Q: What does TPSS give for an O substitutional on F (O_F) (5-fold site) in AgCsF₃ perovskite (#140) (16.7% O)?
A: The average DOS within approximately ±0.4 eV of the Fermi level is 0.462 states/eV per atom.

Q: What does PBE0 give for a F substitutional on O (F_O) (site 1 of 10) in VTa₃O₁₀ (#6) (10% F) (remark: doubtful)?
A: The calculated largest eigenvalue gap in the neighborhood of the Fermi level is 2.083 eV.

Task: estimate the DFT (PBEsol) result for the (111) surface of Pd (Fm-3m) (17.9 Å film).
Answer: average nearest-neighbor distance 2.735 angstrom, film thickness t from the outermost nuclear positions 15.64 angstrom and minimum atomic pair distance r_min 2.732 angstrom

Q: What does DFT (r2SCAN) give for the ordered Cd₀.₅Mg₀.₅Te(112̄0) surface (#156) (11.4 Å film)?
A: The EA is 3.45 eV.

Q: What does DFT (PBE) give for the LuF₃(112̄0) surface (#164) (7.7 Å film)?
A: The average nearest-neighbor distance is 2.160 angstrom, the film thickness t from the outermost nuclear positions is 6.152 angstrom and the minimum atomic pair distance r_min is 2.128 angstrom.

Task: estimate the DFT (PBEsol) result for NiSi (#59).
Answer: a 2.972 angstrom, cell length b 3.267 angstrom, lattice constant c 4.680 angstrom, density 6.341 g/cm^3, average nearest-neighbor distance 2.335 angstrom and minimum atomic pair distance r_min 2.335 angstrom
In the lab, it shows a = 3.027 Å (powder XRD, on the paper's own axes). In the lab, NiSi (Pnma) shows a density of 5.92 g/cm³.

Task: estimate the DFT (PBE) result for HfZrGeTiO8 (P2).
Answer: volume per atom 12.8 Å³/atom

Task: estimate the DFT (LDA) result for CaAsP₂ (#12) (remark: doubtful: it includes the strain energy of another functional's geometry).
Answer: ΔH_mix relative to CaAs₃ (C2/m) and CaP₃ (C2/m) 38.16 meV per atom

Q: What does SevenNet-0 (machine-learned potential) give for TlNiFeS₂ (#119) (remark: not the ground state)?
A: The elastic stiffness coefficient c44 is 4.89 GPa.

Task: estimate the DFT (r2SCAN) result for the InN(101̄0) surface (15.3 Å film).
Answer: EA 4.94 eV
Measurements on InN (P63mc) find an electron affinity of 5.8 eV (approximate).

Q: What does DFT (PBEsol) give for the CdCaF₄(112̄0) surface (#166) (5.7 Å film)?
A: The average nearest-neighbor distance is 2.271 angstrom, the film thickness t from the outermost nuclear positions is 3.862 angstrom and the minimum atomic pair distance r_min is 2.248 angstrom.

Q: What does PBE0 give for a neutral vacant Br site (Va_Br) in CrOBr (#59) (24-atom cell)?
A: The calculated largest eigenvalue gap in the neighborhood of the Fermi level is 2.238 eV, the calculated HOMO-LUMO energy gap ΔEHL is 2.238 eV, the net μ_spin per cell is 25 μB and the maximum local spin moment is 3.302 μB.

Task: estimate the DFT (PBEsol) result for a Pd substitutional on Au (Pd_Au) in AuIrTi₆ (#200) (1 in 4).
Answer: a 4.989 angstrom, ⟨d⟩ from the doped site to its 12 NNs 2.782 angstrom and change in cell volume per atom -0.324 %

Task: estimate the optB86b-vdW result for a (110) film of AlZnPd (about 8 Å thick, with Hg for the outermost Zn).
Answer: average DOS within approximately ±0.2 eV of the Fermi level 0.458 states/eV per atom

Q: What does SevenNet-l3i5 (machine-learned potential) give for ordered Mg₀.₈Zn₀.₁Cd₀.₁O (#166)?
A: The volume per atom is 10.1 Å³/atom.

Task: estimate the DFT (PBEsol) result for the CuNi(1 1 0) surface (#221) (9.8 Å film).
Answer: surface energy 2.10 J/m²

Task: estimate the DFT (PBE) result for the L10 AuAg(1 1 0) surface (10.3 Å film).
Answer: average nearest-neighbor distance 2.885 angstrom, film thickness t from the outermost nuclear positions 8.274 angstrom and minimum atomic pair distance r_min 2.854 angstrom

Q: What does DFT (PBE) give for Cl substituting for O in HfGeO4 (I41/a) (1 in 16)?
A: The calculated largest eigenvalue gap in the neighborhood of the Fermi level is 2.811 eV and the calculated HOMO-LUMO energy gap ΔEHL is 0.000 eV.

Q: What does DFT (PBEsol) give for the (100) surface of CoNbO4 (C2/m) (11.5 Å film)?
A: The surface energy is 1.58 J/m².

Q: What does DFT (PBE) give for a neutral vacant O site (Va_O) (site 1 of 4) in Ti₂PbSrO₆ (#25) (30-atom cell) (remark: doubtful)?
A: The net μ_spin per cell is 0.144 μB and the maximum local spin moment is 0.020 μB.

Q: What does HSE06@PBE give for a sheet of B₂CSe (#160) (1 layer) (remark: doubtful)?
A: The ionisation energy is 4.67 eV.

Task: estimate the hybrid DFT (HSE06) result for BiSbSe₃ (#12) (remark: doubtful: the step to a band edge, which was taken from another method's bands, may not hold here).
Answer: calculated Eg 0.51 eV

Q: What does DFT (PBEsol) give for a Ga substitutional on Al (Ga_Al) in Al₂CoIr (#123) (12.5% Ga)?
A: The average DOS within approximately ±0.4 eV of the Fermi level is 0.321 states/eV per atom, the spin polarization around the Fermi energy is 11.17 %, the net μ_spin per cell is 0.889 μB and the maximum local spin moment is 0.282 μB.

Task: estimate the DFT (PBEsol) result for the (001) surface of ZnP2 (P41212) (4.6 Å film).
Answer: surface energy 0.61 J/m²

Q: What does DFT (r2SCAN) give for an As substitutional on Si (As_Si) (site 5 of 11) in PbSi₁₁ (#156) (1 in 44)?
A: The average DOS within approximately ±0.4 eV of the Fermi level is 0.126 states/eV per atom.

Task: estimate the AM05 result for the Ni(1 1 1) surface (4.0 Å film).
Answer: average DOS within approximately ±0.2 eV of the Fermi level 1.975 states/eV per atom, spin polarization around the Fermi energy -82.19 % and maximum local spin moment 0.677 μB

Task: estimate the DFT (PBEsol) result for MnCrAs₂ (#26).
Answer: total magnetic moment per atom 0.75 μB/atom

Q: What does DFT (PBE) give for InGaN2 (P-4m2)?
A: The VRH shear modulus G is 71.66 GPa, the aggregate Young's modulus Y (VRH) is 184.3 GPa, the ΔH_mix relative to InN (F4̄3m) and GaN (F4̄3m) is 47.61 meV per atom, the νH is 0.286, the longitudinal sound velocity vl (polycrystalline) is 6.112 km s⁻¹ and the shear sound speed (polycrystalline) is 3.347 km s⁻¹.

Task: estimate the PW91 result for the FeCo(0 1 0) surface (#65) (6.0 Å film).
Answer: work function φ 3.95 eV

Q: What does HSE06@PBE give for the (11-20) surface of Ga3P2As (P3m1) (7.9 Å film)?
A: The ionisation energy is 5.65 eV.

Task: estimate the hybrid DFT (HSE06) result for a sheet of As₂Se₃ (#14) (1 layer).
Answer: calculated min. direct gap 2.480 eV
Experimentally, bulk As2Se3 (phase not stated) has a smallest direct gap of 2.0 eV (single crystal, 300 K, optical absorption).

Q: What does PBE+SOC give for a Ta substitutional on Ti (Ta_Ti) in B27 TiSi (25% Ta)?
A: The average DOS within approximately ±0.4 eV of the Fermi level is 0.453 states/eV per atom.